Computed values

C5Br8F4N2O (#15) was studied in r²SCAN+rVV10, where its formation enthalpy equals -0.02 eV per atom.

ordered Cs0.5K0.5Te0.5Se0.5 (#156) was studied in sX-LDA, where its computed bandgap equals 1.03 eV.

Within PBEsol, NiAgB2Cl8 (#164) is found to have a mean atomic volume of 21.1 Å^3/atom.

Within revTPSS, sodium phosphide (Na3P) (#221) is found to have a m_h* (harmonic average over directions) of 1.472 mₑ.

ZrTiVS6 (Cm) was studied in HSE06+D3(BJ), where its mean atomic volume equals 18.7 Å^3/atom.

cobalt palladium silicide (Co2PdSi2) (#127) was studied in rMS-RPBEl, where its computed bandgap equals 0.00 eV.

ordered ZnSe0.5Te0.5 (#156) was studied in PBEsol, where its mean atomic volume equals 25.1 Å^3/atom.

Sr4Li3AgTe4F4 (#121) (-2% [110] uniaxial strain) was studied in MACE-MPA-0 (machine-learned potential), where its strain energy per atom equals 2.025 meV atom⁻¹ and its uniaxial normal stress (compression negative) equals -1.435 GPa.

Experiment gives unstrained KBiSe2 (R-3m) a band gap of 1.09 eV (powder, diffuse reflectance). Within r2SCAN, potassium bismuth selenide (KBiSe2) (#127) (same cell size and shape as KAuSe2) is found to have a computed bandgap of 0.00 eV.

the Mg-Ir-Li compound MgIrLi2 (#123) was studied in LDA (remark: doubtful: it includes the strain energy of another functional's geometry), where its energy relative to the I4/mmm phase equals 25.10 meV atom⁻¹.

In the lab, Cu (Fm-3m) shows a band gap of 0 eV (a metal, no gap). Within r2SCAN, hcp copper (#194) is found to have a computed bandgap of 0.00 eV.

α-BaCu2Se2 ((001)-plane biaxial strain: +3%, cell clamped out of plane) was studied in r2SCAN, where its median energy of optical transitions equals 4.160 eV, its strain energy per atom equals 15.40 meV atom⁻¹ and its mean in-plane stress σ_∥ (positive = tensile) equals 3.628 GPa.

Experiment gives BaZr0.5Sn0.5O3 (alloy, Pm-3m) a band gap of 4.2 eV (UV-vis diffuse reflectance at room temperature). barium zirconium tin oxide (Ba2ZrSnO6) (#123) was studied in PBE0, where its computed bandgap equals 4.78 eV.

the Ni-Ag-Cu-Al compound Ni3AgCu2Al2 (#47) was studied in HSE06, where its density of states within about 0.2 eV of the Fermi energy equals 0.201 states/eV per atom, its polycrystalline shear modulus in the Voigt-Reuss-Hill approximation equals 67.52 GPa, its Young's modulus (Voigt–Reuss–Hill average) equals 176.6 GPa, its Poisson's ratio (Voigt–Reuss–Hill average) equals 0.308, its polycrystalline longitudinal elastic wave velocity v_l equals 5.567 km s⁻¹ and its polycrystalline transverse sound velocity equals 2.933 km s⁻¹.

cesium magnesium tin selenide (Cs2MgSnSe4) (#121) was studied in r2SCAN, where its polycrystalline shear modulus in the Voigt-Reuss-Hill approximation equals 11.60 GPa, its Young's modulus (Voigt–Reuss–Hill average) equals 29.34 GPa, its second-order elastic constant C11 equals 36.67 GPa, its second-order elastic constant C12 equals 9.50 GPa and its second-order elastic constant C13 equals 7.13 GPa.

Mg4Hg2STe5 (#156) (at a pressure of 3 GPa) was studied in r2SCAN, where its density of states within about 0.4 eV of the Fermi energy equals 0.234 states/eV per atom.

TiOsFeAl (F-43m) (+2.4% biaxial strain in the (001) plane) was studied in PBEsol, where its ρ_calc equals 9.916 g cm⁻³, its average distance from each atom to its closest neighbor equals 2.595 Å, its smallest first-neighbour distance of osmium equals 2.595 Å, its longest Os–X distance (X = first-shell neighbor) equals 2.595 Å and its strain perpendicular to the (001) plane equals -2.125 %.

the Zr-Co-Cu compound Zr8Co3Cu (#21) (+0.5% isotropic strain within the (010) plane) was studied in vdW-DF2, where its mean atomic volume equals 19.7 Å^3/atom.

MgGa2HfN4 (P2/m) was studied in r2SCAN, where its strong optical absorption onset E_onset at 10 μm⁻¹ equals 3.622 eV, its reflectance at 589 nm equals 22.97 %, its optical constant n at 589 nm equals 2.841, its imaginary refractive index (589 nm) equals 0.008, its optical constant n at 193 nm equals 2.609 and its imaginary refractive index (193 nm) equals 1.643.

B2SbAs (#156) was studied in HSE06, where its ρ_calc equals 5.770 g cm⁻³ and its average distance from each atom to its closest neighbor equals 2.119 Å.

Within PBEsol+SOC, CaMn2P2 (P-3m1) is found to have a density of states within about 0.2 eV of the Fermi energy of 0.662 states/eV per atom, a largest atomic spin magnetic moment of 1.733 μ_B and a maximum absolute local orbital moment of 0.009 μ_B.

Within B3LYP, Ag2CaSiS4 (#31) (+3% isotropic strain within the (001) plane) is found to have a strong optical absorption onset E_onset at 10 μm⁻¹ of 4.334 eV, a reflectance at 589 nm of 15.37 %, an optical constant n at 589 nm of 2.290, an imaginary refractive index (589 nm) of 0.000, an optical constant n at 193 nm of 2.322 and an imaginary refractive index (193 nm) of 1.365.

α-silver gallium oxide (#166) (+1.5% isotropic strain within the (0001) plane) was studied in MVS, where its CBM effective mass equals 0.37 mₑ.

matlockite-type gadolinium oxychloride was studied in HSE06, where its computed bandgap equals 5.98 eV.

Sr3SiH2 (#63) was studied in PET-OMat-S (machine-learned potential) (remark: without LO-TO splitting), where its highest phonon wavenumber at q = 0 (without LO–TO splitting) equals 1026 cm^-1.

Within vdW-DF-cx, C4H10N2S4 (#14) (at a pressure of 8 GPa) (remark: doubtful: the k-mesh, or the interpolation on it, may be too coarse) is found to have a mean atomic volume of 8.5 Å^3/atom.

the Y-Zn-Tl compound YZn2Tl (#63) was studied in PET-OMAD-S (machine-learned potential) (remark: without LO-TO splitting), where its highest phonon wavenumber at q = 0 (without LO–TO splitting) equals 214 cm^-1.

Sb3S3O2 (#139) (-4.5% isotropic strain within the (001) plane) was studied in r²SCAN+D3(BJ) (remark: doubtful: two programs disagree under rev-vdW-DF2), where its strain energy per atom equals 59.90 meV atom⁻¹.

Ta2MnRu (P4/mmm) was studied in PET-OMat-S (machine-learned potential) (remark: without LO-TO splitting), where its highest phonon wavenumber at q = 0 (without LO–TO splitting) equals 223 cm^-1.

Within r²SCAN+D3(BJ), Cd3Hg5O8 (P1) (at 6 GPa) is found to have a mean atomic volume of 13.8 Å^3/atom.

TaNbCo2Al4 (P-4m2) was studied in PBEsol+DMFT, where its largest persistent d-electron local moment in the paramagnet equals 0.168 μ_B, its largest equal-time local magnetic moment of any d shell equals 1.742 μ_B and its quasiparticle mass enhancement factor m*/m_b equals 1.244.

Within PBEsol, sodium lead iodide (Na2PbI4) (#10) is found to have a mean atomic volume of 37.8 Å^3/atom.